DFT results

Crystal & Space group & Case & Functional & Remark & Result & expt. \\
\hline
Hf$_7$Sr & #25 & - & PBEsol & - & length of lattice vector a 3.190 Å; lattice parameter b 10.25 Å; c-axis lattice parameter 5.657 Å; volumetric mass density 12.00 g/cm^3; ⟨d$_{NN}$⟩ 3.082 Å; minimum first-shell coordination distance d$_{min}$ of Hf 3.012 Å & - \\
SnPt$_2$Li & #194 & (0001) in-plane biaxial strain of +1.5% & LDA & doubtful & DOS within ~0.2 eV of E$_F$ 0.394 states/eV per atom & - \\
w-AlN & - & - & PET-OMAD-S (machine-learned potential) & without LO-TO splitting & highest-frequency Γ mode without LO–TO splitting 712 1/cm & AlN (F-43m): highest zone-centre phonon = 646 cm⁻¹ (film, infrared spectroscopic ellipsometry) \\
Si$_2$GeN$_4$ & #1 & - & PBEsol & - & longest center-to-vertex distance in the N coordination polyhedron 1.857 Å & - \\
CaOsSe3 & I4/mcm & - & MACE-MPA-0 (machine-learned potential) & - & volume per atom 22.2 Å3/atom & - \\
cubic perovskite SnPbO$_3$ & #221 & - & LDA & - & calculated bandgap energy 1.30 eV & SnPbO3 (Fd-3m): band gap = 2.8 eV (powder, UV-vis diffuse reflectance) \\
rock-salt BaSe & - & (001) in-plane biaxial strain of +0.8% & PBE & - & volumetric mass density 4.775 g/cm^3; ⟨d$_{NN}$⟩ 3.327 Å; minimum first-shell coordination distance d$_{min}$ of Se 3.327 Å; longest center-to-vertex distance in the Se coordination polyhedron 3.362 Å; ε$_{zz}$ (z normal to the (001) plane) -0.261 % & unstrained BaSe (cubic, Fm-3m): density = 5.02 g/cm³ (298 K) \\
Ti2Zr2MoC5 & R3m & +3% biaxial strain in the (0001) plane, other dimensions held & PBEsol & - & ⟨d$_{NN}$⟩ 2.249 Å; minimum first-shell coordination distance d$_{min}$ of Ti 2.230 Å; longest center-to-vertex distance in the Ti coordination polyhedron 2.248 Å & - \\
Ti5C2N3 & R-3m & - & MS2 & - & volume per atom 9.7 Å3/atom & - \\
Zr2SnPtS8 & C2/m & C2/m order with 33% unlike pairs & PBE & - & volume per atom 23.3 Å3/atom & - \\
SnFe$_3$ & #225 & ferromagnetic & r2SCAN & - & calculated bandgap energy 0.00 eV & - \\
Si$_3$C$_2$Ge & #8 & (001) in-plane biaxial strain of +1.5% & LDA & - & DOS within ~0.4 eV of E$_F$ 0.117 states/eV per atom & - \\
K2Hg3Ge2S8 & C2 & -3% uniaxial strain along [100] & PBEsol & - & longest center-to-vertex distance in the S coordination polyhedron 2.459 Å; mean ε$_{trans}$ 1.426 % & - \\
zinc-blende SiGe & F-43m & - & LDA & - & volume per atom 20.9 Å3/atom & - \\
Bi$_3$AlGa$_2$ & #119 & - & revPBE & - & formation energy 0.00 eV atom⁻¹ & - \\
Al2CS & R-3m & - & RPBE & - & DOS at E$_F$ 0.030 states/eV per atom & - \\
Mo$_3$W$_2$N$_5$ & #187 & - & LDA & doubtful & DOS at E$_F$ 0.591 states/eV per atom & - \\
BaCd2S3 & Cmmm & - & optB88-vdW & - & formation energy -1.05 eV atom⁻¹ & - \\
hexagonal WO$_3$ & #191 & -1% strain applied along the [11-20] axis & PBE & - & strain energy E$_s$ 1.848 meV atom⁻¹; σ$_{uniaxial}$ (tensile > 0) -3.573 GPa & - \\
Sr3GeSe4 & Pm-3m & - & PBEsol & - & volume per atom 28.0 Å3/atom & - \\
fluorite-type LuH2 & Fm-3m & -1% biaxial strain in the (001) plane & PBEsol & - & volume per atom 10.1 Å3/atom & unstrained LuH2 (Fm-3m): volume = 10.62 Å³/atom (diffraction) \\
CsCl-type RuTi & - & - & r2SCAN & - & DOS within ~0.2 eV of E$_F$ 0.238 states/eV per atom; average Fermi velocity 6.667 10⁵ m/s; direction-averaged ω$_p$ 4.671 eV; ρ$_{0λ}$ averaged over transport directions 16.79 10⁻¹⁶ Ω m² & - \\
2H-WSe2 & P63/mmc & at 3 GPa & GW (G0W0 from LDA) & doubtful & calculated bandgap energy 1.18 eV & WSe2 (2H, P63/mmc) at ambient pressure: band gap = 1.2 eV \\
BaSrZr2O6 & Pmm2 & - & MACE-MPA-0 (machine-learned potential) & without LO-TO splitting & highest-frequency Γ mode without LO–TO splitting 746 1/cm & - \\
PbSi$_3$C$_3$Sn & #156 & (0001) in-plane biaxial strain of +1.6% & r²SCAN+rVV10 & - & ε$_{zz}$ (z normal to the (0001) plane) -0.199 % & - \\
La4BiSb & Fmm2 & - & r²SCAN+SOC & - & DOS within ~0.4 eV of E$_F$ 1.079 states/eV per atom & - \\
TiZrHf$_2$Se$_8$ & #121 & - & PBEsol & - & volume per atom 22.9 Å3/atom & - \\
cubic perovskite TaAgO$_3$ & - & (001) in-plane biaxial strain of +3% & LDA & - & hole effective mass m$_h$* harmonically averaged over directions 1.545 m0 & - \\
Ga2O3 & R3m & - & PET-OMat-S+D3(BJ) (machine-learned potential) & - & lowest Γ-point phonon frequency excluding acoustic modes (imaginary reported as negative) 123.6 1/cm & - \\
Ga$_3$AsSb$_2$ & #44 & - & PET-OMAD-S (machine-learned potential) & - & volume per atom 26.5 Å3/atom & - \\
AlIn$_3$N$_2$Sb$_2$ & #25 & - & PET-OMAD-S (machine-learned potential) & without LO-TO splitting & highest-frequency Γ mode without LO–TO splitting 676 1/cm & - \\
RbKSn2O3 & R-3m & - & PBE & without LO-TO splitting & highest-frequency Γ mode without LO–TO splitting 614 1/cm & - \\